HISS run on orthorhombic MnFeZn4 in Immm, sheared by +3.38% between the [100] and [001] axes finished: magnetic moment = 1.07 μB per atom
r²SCAN run on trigonal BaTiRuO6 in P-31c finished: magnetic moment = 0.22 μB per atom
GGA-PBEsol run on orthorhombic Ti3VO8 in C222, (100) plane strained biaxially by -1.5% finished: magnetic moment = 0.08 μB per atom
r²SCAN run on orthorhombic Fe5Co4Si3 in Imm2 finished: magnetic moment = 1.34 μB per atom
HSE run on orthorhombic PtCo4Ni3 in Pmm2 finished: magnetic moment = 1.39 μB per atom
GGA-PBEsol run on tetragonal CoNi3 in I4/mmm finished: magnetic moment = 0.89 μB per atom; vs observed: CoNi3 (alloy, Fm-3m): saturation moment per atom 0.9625 μB (magnetic induction)
DFT-LDA run on TiCrIrZn in F-43m, spins up-up-down-down finished: magnetic moment = 0.00 μB per atom
r²SCAN run on hexagonal tricobalt nitride in P6_322, (11-20) plane strained biaxially by -0.5% finished: magnetic moment = 0.92 μB per atom
HSE run on orthorhombic Lu3FeO6 in Cmc2_1 finished: magnetic moment = 0.50 μB per atom
DFT-LDA run on monoclinic manganous iodide in C2/m finished: magnetic moment = 0.00 μB per atom
HSE run on tetragonal RbCuCrTe2 in I-4m2 finished: magnetic moment = 0.80 μB per atom
PBEsol+SOC run on tetragonal Fe3Cu in P4/mmm, cell parameters taken from Fe3Ir finished: magnetic moment = 1.91 μB per atom
v2-sregTM run on zircon gadolinium orthovanadate, uniaxial [110] strain of +1.5% finished: magnetic moment = 1.17 μB per atom
GGA-PBEsol run on TiNiSi-type MnCoSi, (001) plane strained biaxially by +2% finished: magnetic moment = 1.12 μB per atom
HISS run on tetragonal Ba2CoPtN in P4/mmm, at a pressure of 6 GPa finished: magnetic moment = 0.00 μB per atom
HSE run on orthorhombic AgTlMnTe2 in F222, at a pressure of 1.5 GPa finished: magnetic moment = 0.00 μB per atom
GGA-PBEsol run on tetragonal EuFCl in P4/nmm, uniaxial [001] strain of -1% finished: magnetic moment = 2.33 μB per atom
HLE17 run on Sr3Cr2N8 in R-3m finished: magnetic moment = 0.46 μB per atom
r²SCAN run on rhombohedral TiAlBr6 in R-3 finished: magnetic moment = 0.12 μB per atom
DFT-LDA run on tetragonal Fe3Pt2Pd3 in P-4m2, (001) plane strained biaxially by +4.5% finished: magnetic moment = 1.31 μB per atom
DFT-LDA run on trigonal SnV2Te3Se3 in P3m1 finished: magnetic moment = 0.24 μB per atom
GGA-PBEsol run on tetragonal Cs2RhCl5 in P4/mmm finished: magnetic moment = 0.02 μB per atom
DFT-LDA run on orthorhombic ZrCrSi4C6 in Pmm2, uniaxial [001] strain of -3% finished: magnetic moment = 0.08 μB per atom
HSE run on monoclinic CrAu5 in Pm finished: magnetic moment = 0.00 μB per atom